| Crystal | Symmetry | Case | Theory | Result | measured |
|---|---|---|---|---|---|
| (001) Sc<sub>3</sub>MgAg<sub>4</sub> surface | P4/mmm, #123 | - | the study of adsorption in HSE06 (starting from r2SCAN's structures) | oxygen adsorption energy calculated with the HSE06 hybrid functional -1.351 eV | - |
| Ti<sub>2</sub>V<sub>2</sub>Co | I4/mmm, #139 | - | r2SCAN | bulk elastic modulus 158 GPa | - |
| Sn<sub>2</sub>WO<sub>5</sub> | P2<sub>1</sub>/c, #14 | - | r2SCAN, with faces that a learned potential relaxed and DFT didn't | E<sub>f</sub> (5 nm NP, from slabs relaxed by MLIP, not DFT) -1.818 eV per atom | - |
| Tl<sub>2</sub>ZrO<sub>3</sub> | P2<sub>1</sub>/m, #11 | - | r2SCAN | energy separation to the next band at the valence band maximum 0.81 eV | - |
| Fe<sub>2</sub>P<sub>5</sub>O<sub>16</sub> | P2/c, #13 | - | r2SCAN | ΔH<sub>f</sub> -2.11 eV per atom | - |
| BaSm<sub>5</sub>Al<sub>3</sub>Si<sub>9</sub>ON<sub>20</sub> | P1, #1 | element: Al | r2SCAN | Al EFG V<sub>zz</sub> 4.14 10²¹ V/m²; Al quadrupolar asymmetry parameter η<sub>Q</sub> 0.42; NQCC of ²⁷Al 14.67 MHz; highest ²⁷Al NQR frequency 4.26 MHz | - |
| GaAl3N4 | Pm | neutral N vacancy | r2SCAN | total magnetic moment change ΔM upon vacancy formation 1 μ_B | - |
| Ba<sub>2</sub>La<sub>2</sub>Se<sub>5</sub> | Cmce, #64 | - | r2SCAN | bulk elastic modulus 50 GPa | - |
| Bi<sub>8</sub>FeSb<sub>3</sub>S<sub>16</sub>Br<sub>4</sub> | P-1, #2 | - | r2SCAN+rVV10 | net magnetization 0.00 μB per atom | - |
| La<sub>4</sub>TaN<sub>5</sub> | I4, #79 | - | HSE06 | computed band gap 0.00 eV | - |
| (110) Ta<sub>6</sub>NbW<sub>3</sub> surface | P4/mmm, #123 | - | r2SCAN | γ<sub>surf</sub> 2.78 J m⁻² | - |
| V<sub>6</sub>O<sub>13</sub> (hexavanadium tridecaoxide) | C2/m, #12 | double counting: following, kelvin: 600 | r2SCAN+DMFT at 600 K | magnetic-ion PDOS normalized to the total DOS at the poorer DMFT gap edge (0 when the gap is absent or determined by a wide band) 0.00 % | - |
| HfZn4 | Imma | (011) surface | the study of adsorption in BEEF-vdW (on RPBE's structures) | Bayesian error estimate σ for the adsorption energy of hydrogen (BEEF-vdW) 0.07 eV; Bayesian error estimate σ for the adsorption energy of nitrogen (BEEF-vdW) 0.34 eV; Bayesian error estimate (BEEF-vdW) for the difference in hydrogen and nitrogen adsorption energies 0.33 eV | - |
| Ba<sub>3</sub>W<sub>2</sub>O<sub>9</sub> | R-3m, #166 | - | r2SCAN | crystallographic density D<sub>x</sub> 7.71 g/cm3; ΔE vs. competing phases -2 meV atom⁻¹; cohesive energy 6.32 eV per atom | - |
| Li<sub>2</sub>CdSnS<sub>4</sub> | Pmn2<sub>1</sub>, #31 | - | r2SCAN | average volume per atom 22.8 Å3/atom | volume 22.48 Å³/atom (296 K, diffraction) |
| NiAs<sub>2</sub>O<sub>4</sub> | P4<sub>2</sub>/mbc, #135 | - | r2SCAN+U | ΔH<sub>f</sub> -1.36 eV per atom | - |
| CsCl-type YAu | - | - | r2SCAN | G-modulus 35 GPa; modulus of elasticity 93 GPa | - |
| fergusonite lutetium niobate | C2/c, #15 | - | HSE06 | computed band gap 5.20 eV | - |
| InSbSe | Pbam, #55 | temperature: 300, doping: 20 | r2SCAN | complexity factor (n-type, 10²⁰ carriers/cm³, 300 K) 1.6; peak σS² along the most favorable axis relative to σS² along the least favorable axis at equal n-type doping (300 K) 1.6; p-type N<sub>v</sub>*K* at room temperature and a carrier density of 10²⁰ cm⁻³ 1.7; p-type power factor anisotropy at room temperature (best-axis peak over worst-axis value at the same doping) 5.3 | - |
| (112) LaPd<sub>2</sub>Ga<sub>2</sub> surface | P4/nmm, #129 | - | r2SCAN | r²SCAN adsorption energy E<sub>ads</sub> of molecularly adsorbed H<sub>2</sub>S -0.69 eV | - |
| CuAu-ordered CuInTe2 | P-4m2 | - | r2SCAN+rVV10 | average volume per atom 29.9 Å3/atom | CuInTe2 (I-42d): volume 29.33 Å³/atom (diffraction) |
| Sc<sub>6</sub>As<sub>5</sub>Te | C2/m, #12 | - | r2SCAN+rVV10 | G-modulus 61 GPa; modulus of elasticity 150 GPa | - |
| SnTe (tin telluride) | Pnma, #62 | (100) slab | r2SCAN+rVV10 | γ<sub>surf</sub> 0.25 J m⁻² | - |
| V2O3 | Ibca | (111) surface | r2SCAN+U | E<sub>ad</sub> of CO on a metal(loid) cation -0.73 eV | - |